DFT results

Q: What does optB88-vdW give for rocksalt HfN (Fm-3m, no. 225)?
A: The density of states within about 0.2 eV of the Fermi level is 0.312 states/eV per atom, the mean Fermi velocity is 10.69 10⁵ m/s, the shear modulus (Hill average) is 156.0 GPa, the Young's modulus (Hill average) is 393.9 GPa, the elastic constant C11 is 602.6 GPa and the elastic constant C12 is 113.4 GPa.
In the lab, it shows a shear modulus of 141 GPa (isotropic average), a Young's modulus of 420 GPa (ceramic, 298 K, stoichiometric, porosity unknown), a C11 of 679 GPa (295 K, neutron scattering) and a C12 of 119 GPa (rock salt).

Task: estimate the DFT (PBEsol) result for GeSe2 (P42/mnm).
Answer: density of states within about 0.2 eV of the Fermi level 0.586 states/eV per atom

Task: estimate the DFT (PBEsol) result for hcp Mg (P63/mmc).
Answer: density of states within about 0.2 eV of the Fermi level 0.407 states/eV per atom, mean Fermi velocity 9.608 10⁵ m/s and melting point 944.6 K
Measurements on it find a melting point of 924 K (approximate).

Q: What does DFT (r2SCAN) give for Ru2Nb3N5 (R-3m)?
A: The density of states within about 0.2 eV of the Fermi level is 0.300 states/eV per atom.

Task: estimate the DFT (PBE) result for hexagonal Sn2Au3Co3 (P-6m2, no. 187).
Answer: density of states within about 0.2 eV of the Fermi level 1.080 states/eV per atom, spin polarisation near the Fermi level -59.23 % and largest spin moment on one atom 1.155 μB

Task: estimate the DFT (PBEsol) result for hexagonal MoN (P6_3/mmc, no. 194).
Answer: density of states within about 0.2 eV of the Fermi level 0.377 states/eV per atom and energy relative to the P63mc structure 8.91 meV/atom

Q: What does DFT (PBEsol) give for rhombohedral MoNbTaP3 (R3, no. 146) ((10-10) biaxial strain, ε = +0.8%)?
A: The density of states within about 0.2 eV of the Fermi level is 0.432 states/eV per atom, the energy relative to the unstrained cell is 2.340 meV/atom and the mean in-plane stress, positive in tension is 3.362 GPa.

Task: estimate the DFT (r2SCAN) result for hexagonal CrN (P6_3/mmc, no. 194).
Answer: density of states within about 0.2 eV of the Fermi level 0.660 states/eV per atom

Q: What does DFT (PBE) give for orthorhombic MoW5 (Cmmm, no. 65) (-3% [100] uniaxial strain, lateral dimensions fixed) (remark: doubtful: the k-mesh, or the interpolation on it, may be too coarse)?
A: The density of states within about 0.2 eV of the Fermi level is 0.510 states/eV per atom.

Q: What does revPBE give for orthorhombic Hf3CN2 (Immm, no. 71)?
A: The density of states within about 0.2 eV of the Fermi level is 0.254 states/eV per atom.

Q: What does DFT (PBEsol) give for trigonal ZrSi3C2Ge2 (P3m1, no. 156) (under 10 GPa pressure)?
A: The density of states within about 0.2 eV of the Fermi level is 0.311 states/eV per atom.

Q: What does SCAN give for hexagonal RuFe7 (P-6m2, no. 187)?
A: The density of states within about 0.2 eV of the Fermi level is 1.052 states/eV per atom.

Task: estimate the DFT (LDA) result for tetragonal SnGe3 (P-4m2, no. 115) (+2% biaxial strain parallel to (100), zero out-of-plane strain).
Answer: density of states within about 0.2 eV of the Fermi level 0.047 states/eV per atom, energy relative to the unstrained cell 9.106 meV/atom and mean in-plane stress, positive in tension 2.853 GPa

Task: estimate the DFT (LDA) result for rhombohedral Sn2InAgLi4 (R-3m, no. 166) (+1.5% [11-20] uniaxial strain, lateral dimensions fixed).
Answer: density of states within about 0.2 eV of the Fermi level 0.334 states/eV per atom

Q: What does DFT (LDA) give for tetragonal Al5AgMoW (P4/mmm, no. 123) (+3.6% biaxial strain parallel to (100), zero out-of-plane strain)?
A: The density of states within about 0.2 eV of the Fermi level is 0.217 states/eV per atom, the energy relative to the unstrained cell is 38.36 meV/atom and the mean in-plane stress, positive in tension is 10.56 GPa.

Q: What does r2SCAN+rVV10 give for an atomically thin sheet of WVTe4?
A: The density of states within about 0.2 eV of the Fermi level is 0.286 states/eV per atom, the spin polarisation near the Fermi level is -7.82 % and the largest spin moment on one atom is 1.037 μB.

Q: What does DFT (LDA) give for ZrTi (Pm-3m) (on the lattice of ZrRh)?
A: The density of states within about 0.2 eV of the Fermi level is 1.722 states/eV per atom and the mean Fermi velocity is 3.671 10⁵ m/s.

Task: estimate the DFT (PBEsol) result for a sheet of TaS2 (-0.8% biaxial strain in its plane).
Answer: density of states within about 0.2 eV of the Fermi level 0.722 states/eV per atom, energy relative to the unstrained cell 2.002 meV/atom and mean in-plane stress, positive in tension -1.365 N/m

Task: estimate the DFT (PBE) result for rhombohedral Al4C2Si (R3m, no. 160).
Answer: density of states within about 0.2 eV of the Fermi level 0.407 states/eV per atom

Q: What does DFT (LDA) give for orthorhombic CdSnSbBi (Pmm2, no. 25) ((100) biaxial strain, ε = -2%)?
A: The density of states within about 0.2 eV of the Fermi level is 0.463 states/eV per atom and the mean Fermi velocity is 6.922 10⁵ m/s.

Task: estimate the WC result for IrSi (F-43m) (at 12 GPa).
Answer: density of states within about 0.2 eV of the Fermi level 0.344 states/eV per atom and mean Fermi velocity 8.893 10⁵ m/s

Q: What does DFT (PBE) give for Ni2AsSb (P-6m2)?
A: The density of states within about 0.2 eV of the Fermi level is 0.515 states/eV per atom and the mean Fermi velocity is 5.880 10⁵ m/s.

Task: estimate the WC result for Pd3Pt2NiSi3 (Pm).
Answer: density of states within about 0.2 eV of the Fermi level 0.212 states/eV per atom

Task: estimate the DFT (PBEsol) result for Heusler Ru2AlTi.
Answer: density of states within about 0.2 eV of the Fermi level 0.905 states/eV per atom and mean Fermi velocity 3.297 10⁵ m/s

Q: What does DFT (PBE) give for hcp Ta?
A: The density of states within about 0.2 eV of the Fermi level is 1.274 states/eV per atom and the mean Fermi velocity is 4.972 10⁵ m/s.

Task: estimate the PW91 result for trigonal Al4Cu2Ni3Pt (P3m1, no. 156) (+1% biaxial strain parallel to (10-10), zero out-of-plane strain).
Answer: density of states within about 0.2 eV of the Fermi level 0.532 states/eV per atom, energy relative to the unstrained cell 2.868 meV/atom and mean in-plane stress, positive in tension 3.015 GPa

Task: estimate the DFT (PBEsol) result for trigonal PtTiSe2Te2 (P-3m1, no. 164) (under 3 GPa pressure).
Answer: density of states within about 0.2 eV of the Fermi level 0.627 states/eV per atom and largest spin moment on one atom 0.000 μB

Task: estimate the AM05 result for tetragonal In2CaSi2 (P4mm, no. 99) (+2% biaxial strain parallel to (001), zero out-of-plane strain).
Answer: density of states within about 0.2 eV of the Fermi level 0.199 states/eV per atom, energy relative to the unstrained cell 7.264 meV/atom and mean in-plane stress, positive in tension 1.985 GPa

Task: estimate the DFT (PBEsol) result for orthorhombic Ti2MoHf2N5 (Imm2, no. 44).
Answer: density of states within about 0.2 eV of the Fermi level 0.497 states/eV per atom

Q: What does DFT (r2SCAN) give for Pd2GeSi (Pmn21) (+0.75% uniaxial strain along [001])?
A: The density of states within about 0.2 eV of the Fermi level is 0.242 states/eV per atom.

Task: estimate the DFT (PBE) result for orthorhombic Sn8CuAu (C222, no. 21) (-0.8% uniaxial deformation along [010]) (remark: doubtful).
Answer: density of states within about 0.2 eV of the Fermi level 0.483 states/eV per atom

Q: What does rev-vdW-DF2 give for trigonal Ge2TaAsTe5 (P3m1, no. 156)?
A: The density of states within about 0.2 eV of the Fermi level is 0.614 states/eV per atom.